Computed values

PBE+D3(BJ)+SOC run on CuSe (P4/nmm), uniaxial strain ∥ [100]: -1.5% finished: computed band gap = 0.00 eV
PBEsol run on CeO (R3m), at 3 GPa (remark: not the ground state) finished: computed band gap = 0.00 eV
HSE06@PBE run on monoclinic HfO2 (P21/c) finished: computed band gap = 5.89 eV [measured: band gap = 5.9 eV]
HSE06 run on CdS (Fm-3m), same cell size and shape as CdSe finished: computed band gap = 1.17 eV [measured: unstrained CdS (phase not stated): band gap = 2.4 eV (bulk crystal)]
PBEsol run on ordered CdS0.5Se0.5 (R3m) finished: computed band gap = 0.57 eV
LDA run on SnSb2O6 (R3) finished: computed band gap = 1.26 eV
PBEsol run on Co3NiSi8 (I4/mmm), (001) plane strained biaxially by +2%, remaining dimensions unchanged finished: computed band gap = 0.00 eV
HSEsol run on ordered Al0.5Ga0.5N (P3m1) finished: computed band gap = 3.97 eV
PBEsol run on LaYSc2O6 (I-42m), +1.5% biaxial strain in the (110) plane finished: computed band gap = 3.04 eV
GW (G0W0 from PBE) run on GaPO4 (I-4), same cell size and shape as AlPO4 finished: computed band gap = 7.69 eV [measured: unstrained GaPO4 (P3121): band gap = 7.1 eV]
BLYP+U run on Li2CoMn3O8 (R3m), +1% biaxial strain in the (0001) plane finished: computed band gap = 1.03 eV
HSE06 run on double perovskite ScPb2SbO6 finished: computed band gap = 3.89 eV
PW91 run on PdNi3SiGe3 (Pm), uniaxial strain ∥ [100]: +2.4% finished: computed band gap = 0.00 eV
WC run on Ti3CN (R-3) finished: computed band gap = 0.00 eV
PBEsol+SOC run on SnGeSe2, sheet, +2% biaxial strain in its plane finished: computed band gap = 1.02 eV
PBE0@PBE run on LaYHf2O7 (Imma), -1% isotropic strain within the (100) plane finished: computed band gap = 6.21 eV
PBE run on MgZn2S3 (P3m1) finished: computed band gap = 2.35 eV
PBEsol run on CuAu-ordered Ga2PAs (P-4m2), +0.5% uniaxial strain along [001] finished: computed band gap = 1.02 eV [measured: unstrained Ga2PAs (alloy, F-43m): band gap = 2.0 eV (300 K)]
PBE run on CuSnO2, two-dimensional structure, -1.5% in-plane biaxial strain finished: computed band gap = 0.00 eV
SCAN run on AlB3N4 (P-4m2) finished: computed band gap = 3.90 eV
rSCAN run on Si2GeC (P-4m2) finished: computed band gap = 0.00 eV
rSCAN run on In6As5Sb (Cm) finished: computed band gap = 0.00 eV
HSE06 run on anatase TiO2 (I41/amd), (100) plane strained biaxially by +3%, remaining dimensions unchanged finished: computed band gap = 3.61 eV [measured: unstrained TiO2 (I41/amd): optical gap = 3.2 eV (the edge, not the first allowed direct transition, at room temperature, by optical absorption)]
optB88-vdW run on ordered Hf0.6Zr0.4N (C2/m), uniaxial strain ∥ [001]: -0.8% finished: computed band gap = 0.00 eV